First-principles data

pyrite cobalt disulfide, (001)-oriented surface, 10.8 Å thick by MACE-MPA-0 (machine-learned potential) => surface energy γ 0.43 J/m2
hexagonal rhenium diboride by MS2 => electronic density of states near the Fermi level (within about 0.4 eV) 0.218 states/eV per atom
TiTaNb2C4 (P4mm, no. 99), W at the Nb position (site 2 of 2), 1 in every 8 substituted by r²SCAN => electronic density of states near the Fermi level (within about 0.4 eV) 0.326 states/eV per atom
MgCdZnO3 (P21/m, no. 11), (100)-oriented surface, 11.0 Å thick by GGA-PBEsol => vacuum work function 5.02 eV
SiGe (Pm, no. 6), neutral Ge monovacancy (site 3 of 4), supercell of 32 atoms, under germanium-rich conditions by GGA-PBEsol (remark: doubtful) => energy of formation 2.70 eV
Pd (Fm-3m) by r²SCAN (remark: doubtful) => electronic density of states near the Fermi level (within about 0.4 eV) 1.604 states/eV per atom
4H-silver (P63/mmc, no. 194) by GGA-PBEsol => average volume per atom 16.7 Å³ per atom [measured: volume = 18.04 Å³/atom (diffraction)]
GaPO4 (gallium phosphate) (I-4, no. 82), (100)-oriented surface, 7.4 Å thick by SevenNet-l3i5 (machine-learned potential) => surface energy γ 0.86 J/m2
CdHgSTe (Cm, no. 8) by GGA-PBE => average volume per atom 31.7 Å³ per atom
GeSi2C2Sn (P3m1, no. 156) by GGA-PBE (remark: doubtful: it includes the strain energy of another functional's geometry) => formation energy per atom 0.49 eV per atom
α-quartz germanium dioxide, (0001)-oriented surface, 5.7 Å thick by RPBE => conduction band minimum below the vacuum level 5.67 eV
Ga2TeSe, neutral Ga-on-Se antisite defect in a sheet, supercell size: 36 atoms, reference: pure elements by GGA-PBE => energy of formation 2.56 eV
Sc3CuS3Te2 (P-62m, no. 189) by MS2 (remark: doubtful: it includes the strain energy of another functional's geometry) => formation energy per atom -1.06 eV per atom
Zr2CN (R-3m, no. 166) by GGA-PBEsol => electronic density of states near the Fermi level (within about 0.2 eV) 0.252 states/eV per atom, ⟨v_F⟩ 8.175 10⁵ m/s
In2ScGaAl4O12 (P1, no. 1) by GGA-PBEsol => electron effective mass m* 0.34 m0
ZrSc5GaTe2 (Amm2, no. 38) by r²SCAN => average volume per atom 22.5 Å³ per atom
IrPt (Pmmn, no. 59), Au at the Pt position, 1 in every 16 substituted by LAK => electronic density of states near the Fermi level (within about 0.4 eV) 1.167 states/eV per atom
Li2PtGa (F-43m, no. 216), (110)-oriented surface, 4.2 Å thick by GGA-PBEsol => mean NN distance 2.541 Å, height difference between the highest and lowest nuclei in the film 3.063 Å, minimum nearest-neighbour distance 2.471 Å
zircon-type lutetium arsenate by GGA-PBEsol => calculated widest gap in the density of states around E_F 3.816 eV, calculated highest occupied to lowest unoccupied eigenvalue gap 3.816 eV
NbWMoReS8 (Pmm2, no. 25) by r2SCAN+rVV10 => formation energy per atom -0.95 eV per atom
SnGe3 (P-3m1), (10-10) surface, 3.6 Å film, hydrogen-capped by GGA-PBEsol => calculated direct band gap 1.088 eV
MgCdI4, sheet by HSE06@PBE => valence band maximum below the vacuum level 6.83 eV
Hf2Zr2NbN5 (R3m, no. 160), neutral N monovacancy (next to 3 Nb and 3 Zr), supercell size: 40 atoms by AM05 => electronic density of states near the Fermi level (within about 0.4 eV) 0.343 states/eV per atom
HfTiN2 (P4/mmm, no. 123), (110)-oriented surface, 8.8 Å thick by GGA-PBE => surface energy γ 1.38 J/m2
BaCaZnN2 (Cmcm, no. 63) by HSEsol => calculated E_g 1.53 eV
WS2 (tungsten disulfide) (P63/mmc, no. 194), sheet, 3-layer stack by PBE+D3(BJ) => harmonic average of the effective mass of holes over crystal directions 0.690 m0
WC-type niobium nitride, (11-20)-oriented surface, 5.9 Å thick by GGA-PBE => mean NN distance 2.115 Å, height difference between the highest and lowest nuclei in the film 4.228 Å, minimum nearest-neighbour distance 2.053 Å
Ba2SrSn3O9 (P-3m1, no. 164) by r²SCAN => average volume per atom 13.9 Å³ per atom
matlockite-type BaFCl (P4/nmm, no. 129), neutral Cl monovacancy, supercell size: 24 atoms by PBE0@PBE => calculated widest gap in the density of states around E_F 5.196 eV, calculated highest occupied to lowest unoccupied eigenvalue gap 1.783 eV, total magnetization of the cell 1 Bohr magnetons, maximum spin magnetic moment on a single atom 0.015 Bohr magnetons
BaPtP (P213), K substituting for Ba, 25% K by GGA-PBEsol (remark: doubtful: the average over energy may be far from the value at the Fermi level itself, and can even change the other way) => electronic density of states near the Fermi level (within about 0.4 eV) 0.382 states/eV per atom
Sn3Ge3P7N (P-6, no. 174) by GGA-PBEsol (remark: doubtful: the cell and its end members may not have kept one structure) => excess enthalpy over a mechanical mixture of P-6 Sn3Ge3N8 and P-6 Sn3Ge3P8 -20.51 meV per atom
Fe2P-type Pt2Ge (P-62m, no. 189), (10-10)-oriented surface, 5.9 Å thick by r²SCAN => electronic density of states near the Fermi level (within about 0.2 eV) 0.452 states/eV per atom